MgAg [R-3m]
functional: EAM (force field)
remark: doubtful: it relaxed to a cell whose proportions differ from the given one's by over 8%
lowest optical phonon at the zone centre (negative if imaginary): 91.77 cm⁻¹

SnHfGe₂Si₂N₈ [P1, No. 1]
functional: DFT-LDA
remark: doubtful: it includes the strain energy of another functional's geometry
energy of formation: -0.75 eV per atom

CsCNS, (100) film, about 8 Å thick
functional: HSE06@PBE
computed smallest direct gap: 5.023 eV

Pb₂O₃ [P2₁/c, No. 14], (010) surface plane, 5.8 Å film
functional: HSE06@PBE
electron affinity: 4.33 eV

Pt₅Co₃GeSi₇ [Pm, No. 6]
functional: r2SCAN meta-GGA
energy of formation: -0.58 eV per atom

awaruite (FeNi₃), (111) surface plane, 6.0 Å film
functional: GGA-PBEsol
work function: 5.18 eV

LaCuAl3 [I4mm], (100) surface, 4.3 Å film
functional: GGA-PBE
work function: 3.98 eV

α-Li₂O
functional: PBEsol+D3
remark: doubtful: it includes the strain energy of another functional's geometry
energy of formation: -1.91 eV per atom
experiment: formation enthalpy -598 kJ/mol, or -2.066 eV/atom (298 K, Kubaschewski thermochemical tables)

SnLi₂N₂ [P3̄m1, No. 164], (101̄1) surface plane, 5.1 Å film
functional: PW91
electron affinity: 2.70 eV

In₂YN₃ [Cmcm, No. 63]
functional: r2SCAN meta-GGA
mean electron mass: 0.24 electron masses

nickeline (NiAs) [P6₃/mmc, No. 194], (112̄0) surface plane, 5.5 Å film
functional: MACE-MPA-0 (machine-learned potential)
surface energy: 0.98 J/m²

ordered HgSe₀.₅Te₀.₅ [R3m, No. 160]
functional: PBEsol+D3(BJ)
computed widest gap near the Fermi level: 0.215 eV
computed gap between filled and empty levels: 0.000 eV

SnPbAg [Fmmm, No. 69]
functional: MACE-MPA-0 (machine-learned potential)
bulk modulus: 48 GPa

SrBa₂Si₆N₂O₁₂ [P3, No. 143]
functional: r2SCAN meta-GGA
density: 4.031 g/cm³
mean distance to the nearest neighbour: 1.766 Å
lattice constant a: 7.493 Å
lattice constant c: 6.361 Å
mean distance from Ba to its 6 nearest neighbours: 2.812 Å
mean distance from Sr to its 6 nearest neighbours: 2.745 Å

PdPtGe₂ [Pmn2₁, No. 31], neutral oxygen in an interstitial position, 32-atom cell, from the pure elements
functional: r2SCAN meta-GGA
remark: doubtful: it includes the strain energy of another functional's geometry
defect formation energy: 0.58 eV

rutile SnO₂, (100) surface plane, 11.9 Å film
functional: r²SCAN+rVV10
electron affinity: 6.46 eV
experiment: SnO2 (P42/mnm): electron affinity 4.9 eV